At the DFT-r2SCAN level, β-cristobalite SiO₂ [No. 122] (uniaxial [100] strain of +3%, laterally clamped) shows a calculated smallest valence-to-conduction band gap at the same k-point of 6.374 eV. In the lab, unstrained SiO2 (P42/mnm) shows an optical gap of 8.75 eV (single crystal, 290 K, optical absorption threshold).

At the r2SCAN+D3(BJ) level, alpha-CO [No. 198] (remark: doubtful: two programs disagree under rVV10) shows a cell volume per atom of 20.8 A^3/atom.

According to PBEsol+SOC, rock-salt SnAs [No. 225] (at 2 GPa) has a density of states within about 0.2 eV of the Fermi energy of 0.308 states/eV per atom and a Fermi-surface average of vF of 15.21 10⁵ m/s.

According to HLE17, CdSnS3 [R-3] has an electron effective mass m* of 0.11 m_0.

At the RPA@r2SCAN level, Sc₃GeO [No. 221] shows a ΔEf of -1.53 eV atom⁻¹.

According to DFT-r2SCAN, KLiAg₃NBr₂ [No. 160] has a ΔEf of -0.37 eV atom⁻¹.

According to DFT-r2SCAN, Na₃PS₃ [No. 160] has a ΔEf of -1.01 eV atom⁻¹.

At the r2SCAN+rVV10 level, MgWS₄ [No. 15] shows a ΔEf of -0.86 eV atom⁻¹.

At the MACE-MPA-0 (machine-learned potential) level, Ag2HgGeTe4 [I-4] (+1.5% biaxial strain in the (001) plane) shows a lowest zone-centre optic mode frequency (negative when imaginary) of 26.86 cm-1.

At the SevenNet-0 (machine-learned potential) level, Zn₂AlIn₃O₈ [No. 166] shows a bulk modulus B0 of 145 GPa.

At the SCAN level, NbNi₄Al₅ [No. 123] shows a ΔEf of -0.72 eV atom⁻¹.

According to DFT-r2SCAN, PtRh2 [I4/mmm] has a density of states within about 0.2 eV of the Fermi energy of 1.567 states/eV per atom, a Fermi-surface average of vF of 4.298 10⁵ m/s, a Drude plasma energy ħω_p averaged over directions of 8.637 eV, an intraband plasma energy for polarisation parallel to the basal plane of 8.794 eV, a c-axis Drude plasma frequency of 8.315 eV and a product of resistivity and electron mean free path, averaged over directions of 3.630 10⁻¹⁶ Ω m².

According to DFT (LDA), YSc₂In₃Te₆ [No. 12] (remark: doubtful: it includes the strain energy of another functional's geometry) has a ΔEf of -0.84 eV atom⁻¹.

According to DFT-PBEsol, IrIn₂ [No. 189] has a density of states within about 0.2 eV of the Fermi energy of 0.374 states/eV per atom, a G_VRH of 36.48 GPa, an E_VRH of 99.69 GPa, a c11 of 201.9 GPa, a c12 of 119.2 GPa and a c13 of 114.1 GPa.

According to DFT-PBEsol, ZnMnF₆ [No. 148] has a ΔEf of -2.34 eV atom⁻¹.

According to DFT (LDA), RbCs₄AuP₂ [No. 166] has a θD from elastic constants of 131.0 K.

At the DFT-HSE06 level, K₆O₂Te [No. 162] (constrained to the K₆O₂Se lattice) shows a mean NN distance of 2.664 angstrom and an average distance from the Te site to its 6 nearest neighbors of 3.439 angstrom.

According to DFT-HSE06, CuAl2-type Ta₂Ni has a lowest zone-centre optic mode frequency (negative when imaginary) of 62.75 cm-1.

According to DD-PBE0, TiSnO₄ [No. 141] (constrained to the HfSnO₄ lattice) has a calculated smallest valence-to-conduction band gap at the same k-point of 4.242 eV.

At the DFT-HSE06 level, Ca₂Tl₃Al [No. 8] shows a density of states within about 0.2 eV of the Fermi energy of 0.376 states/eV per atom.

According to PET-MAD-S 1.6 (machine-learned potential), AgIn2BiS2 [I-4m2] (remark: without LO-TO splitting) has a highest Γ-point phonon frequency of 270 cm-1.

At the DFT-PBEsol level, SrCu₂Ga [No. 12] shows a density of states within about 0.2 eV of the Fermi energy of 0.477 states/eV per atom and a Fermi-surface average of vF of 6.248 10⁵ m/s.

According to DFT-HSE06, ScAlGe [No. 139] has a calculated energy band gap of 0.00 eV.

According to DFT-r2SCAN, In₃As₂Sb [No. 31] (remark: without LO-TO splitting) has a highest Γ-point phonon frequency of 221 cm-1.

At the HISS level, In₅As₄Sb [No. 44] shows a cell volume per atom of 29.1 A^3/atom.

According to N12, K₂GaH₅ [No. 123] has a ΔEf of 0.01 eV atom⁻¹.

At the DFT-r2SCAN level, Pb₃Hf₂SnO₉ [No. 156] shows an electron effective mass m* of 0.37 m_0.

According to r2SCAN+SOC, Ba₄BiTeSBr [No. 119] has a calculated smallest valence-to-conduction band gap at the same k-point of 0.477 eV.

At the DFT-r2SCAN level, ZnScSe₂ [No. 166] (constrained to the MgScSe₂ lattice) shows a bulk resistivity at room temperature of 69.2 micro-ohm cm.

At the DFT (LDA) level, 1T-MnSe2 [P-3m1] (+1.5% biaxial strain in the (0001) plane) shows a magnetic moment of 0.94 Bohr magnetons per atom. When MnSe2 (P-3m1) is measured, the saturation moment per atom is 1.3 μB (monolayer, film, approximate, MBE-grown on GaSe-seeded GaAs).

At the LC-ωPBE level, In5P4Sb [I-4m2] shows a calculated energy band gap of 5.47 eV.

At the GW (G₀W₀@r2SCAN) level, CaCd2As2 [P-3m1] shows a calculated energy band gap of 0.98 eV.